{"formula": "C10H12O8", "sg": "P-1", "case": "at 1.5 GPa", "experiment": "C10H12O8 (P-1) at ambient pressure: volume 9.93 Å³/atom (295 K, diffraction)", "xc": "r²SCAN+D3(BJ)", "V/N [Å³/atom]": 8.6}
{"formula": "cubic SrSnO3", "sg": "Pm-3m", "experiment": "SrSnO3 (Pnma): volume 13.13 Å³/atom (diffraction)", "xc": "PET-MAD-S 1.6 (machine-learned potential)", "V/N [Å³/atom]": 13.4}
{"formula": "Ti3Ag3Pd2", "sg": "R-3m", "xc": "EAM (force field)", "remark": "without LO-TO splitting", "maximum zone-center phonon frequency (no LO-TO splitting) [cm^-1]": 289}
{"formula": "NaAlSe2", "sg": "I-42d", "case": "on the lattice of AgAlSe2", "xc": "evGW@r²SCAN", "calculated Eg (direct) [eV]": 5.502}
{"formula": "Zn7S5SeTe", "sg": "R3m", "case": "uniaxial [0001] strain of +1%", "xc": "PBEsol", "E(ε) − E(0) [meV per atom]": 0.672, "uniaxial stress σ (positive in tension) [GPa]": 1.133}
{"formula": "Ti2NbAl5", "sg": "I4/mmm", "xc": "PBEsol", "remark": "without LO-TO splitting", "maximum zone-center phonon frequency (no LO-TO splitting) [cm^-1]": 340}
{"formula": "SmCo3B", "sg": "Pm-3m", "case": "lattice fixed to that of SmRh3B", "xc": "r2SCAN", "density of states within about 0.2 eV of the Fermi energy [states/eV per atom]": 2.859, "spin polarisation near the Fermi level [%]": 20.01, "max. atomic spin moment ms [Bohr magnetons]": 4.977}
{"formula": "rock salt ZrN", "experiment": "bulk modulus 216 GPa (single crystal, from measured single-crystal elastic constants)", "xc": "PBEsol", "bulk modulus K [GPa]": 270}
{"formula": "BaTiO3", "sg": "Amm2", "case": "applied [010]–[100] shear of +1.5%", "experiment": "BaTiO3 (P4mm): electron mass 6.5 m_e (n-type)", "xc": "revTPSS", "remark": "doubtful: this method may have relaxed the cell to another structure than the given one", "effective mass of electrons [mₑ]": 0.60}
{"formula": "In5BP6", "sg": "C2/m", "case": "at 5 GPa", "xc": "PBEsol", "V/N [Å³/atom]": 18.1}
{"formula": "Co4PdRu3", "sg": "P-6m2", "xc": "PBEsol", "remark": "not the ground state", "theoretical density [g/cm^3]": 11.05, "average nearest-neighbor distance [Å]": 2.537, "lattice parameter along the a axis [Å]": 5.232, "lattice parameter c [Å]": 4.091, "average of the 12 shortest interatomic distances from the Ru site [Å]": 2.576}
{"formula": "Na2SiMoN4", "sg": "I-4", "xc": "DD-RSH-CAM", "calculated Eg (direct) [eV]": 4.460}
{"formula": "TlAlPo2", "sg": "I4/mcm", "case": "ε_biax = +4.5% in the (001) plane, all other strains zero", "xc": "PBEsol", "remark": "doubtful: the gap is so narrow that the bands may be crossed or inverted", "calculated electronic band gap [eV]": 0.11}
{"formula": "In7GaP2As6", "sg": "Pmm2", "case": "under biaxial strain of +2% in the (001) plane", "xc": "HSE06", "calculated Eg (direct) [eV]": 0.446}
{"formula": "A15 V3Au", "xc": "BEEF-vdW", "isotropic Poisson ratio (VRH)": 0.344, "vL (polycrystal) [km s⁻¹]": 5.214, "aggregate shear-wave velocity VS [km s⁻¹]": 2.545, "θD^el [K]": 348.9}
{"formula": "ScTaPt4Ga2", "sg": "P-6m2", "case": "at 9 GPa", "xc": "HSE06", "density of states within about 0.2 eV of the Fermi energy [states/eV per atom]": 0.332}
{"formula": "W2B", "sg": "I4/mcm", "case": "uniaxial [001] strain of -0.75%", "xc": "PBEsol", "density of states within about 0.2 eV of the Fermi energy [states/eV per atom]": 0.583, "E(ε) − E(0) [meV per atom]": 0.875, "uniaxial stress σ (positive in tension) [GPa]": -3.094}
{"formula": "Hf2N2Se", "sg": "Immm", "xc": "optB86b-vdW", "remark": "without LO-TO splitting", "maximum zone-center phonon frequency (no LO-TO splitting) [cm^-1]": 672}
{"formula": "Li2Ta2SeO3", "sg": "P3m1", "xc": "PBEsol", "remark": "without LO-TO splitting", "maximum zone-center phonon frequency (no LO-TO splitting) [cm^-1]": 629}
{"formula": "Pb2Si2CGe3", "sg": "Cmm2", "xc": "r²SCAN+rVV10", "calculated electronic band gap [eV]": 0.00}
{"formula": "CaPb2S3", "sg": "P-3m1", "xc": "LDA", "bulk modulus K [GPa]": 66}
{"formula": "UReB3", "sg": "P63/mmc", "case": "under biaxial strain of +1.2% in the (0001) plane", "xc": "r2SCAN", "min. optical phonon freq. at Γ (imag. as negative) [cm^-1]": 120.9}
{"formula": "In5Te6", "sg": "C2/m", "case": "ε_biax = -4.5% in the (010) plane, all other strains zero", "xc": "v2-sregTM", "density of states within about 0.4 eV of the Fermi energy [states/eV per atom]": 0.274}
{"formula": "TaNi5", "sg": "P-62m", "xc": "MS-B86bl", "density of states within about 0.2 eV of the Fermi energy [states/eV per atom]": 0.794}
{"formula": "VTiNbS6", "sg": "Cm", "case": "uniaxial ε_[010] = -2.25%, ε⊥ = 0", "xc": "LDA", "density of states within about 0.2 eV of the Fermi energy [states/eV per atom]": 0.884, "max. atomic spin moment ms [Bohr magnetons]": 0.001}
{"formula": "InBr2I", "sg": "P63/mmc", "case": "lattice fixed to that of TlBr2I", "xc": "r2SCAN", "elastic constant C11 [GPa]": 8.46, "elastic constant C12 [GPa]": 7.06, "elastic constant C13 [GPa]": 11.50, "elastic constant C33 [GPa]": 23.22, "elastic constant C44 [GPa]": -1.23}
{"formula": "Hf2Ti2MoIr3", "sg": "I-4m2", "case": "ε_biax = +1% in the (001) plane, all other strains zero", "xc": "r2SCAN", "calculated electronic band gap [eV]": 0.00}
{"formula": "Ga4NAs3", "sg": "Cm", "xc": "PBEsol", "V/N [Å³/atom]": 19.4}
{"formula": "ZrV2Te4", "sg": "C2/m", "xc": "PBEsol", "remark": "not the ground state", "theoretical density [g/cm^3]": 6.853, "average nearest-neighbor distance [Å]": 2.748, "lattice parameter along the a axis [Å]": 14.10, "cell length b [Å]": 3.968, "lattice parameter c [Å]": 7.013, "conventional unit cell angle β [degrees]": 119.7}
{"formula": "Mg2SnO4", "sg": "C2/m", "xc": "CAM-B3LYP", "calculated electronic band gap [eV]": 7.41}
{"formula": "PbFeC2O6", "sg": "R-3m", "xc": "HSE06", "calculated electronic band gap [eV]": 2.17}
{"formula": "C6H6N4O2", "sg": "P-1", "case": "at 2 GPa", "experiment": "C6H6N4O2 (P-1) at ambient pressure: volume 9.31 Å³/atom (153 K, diffraction)", "xc": "r²SCAN+D3(BJ)-ATM", "V/N [Å³/atom]": 8.3}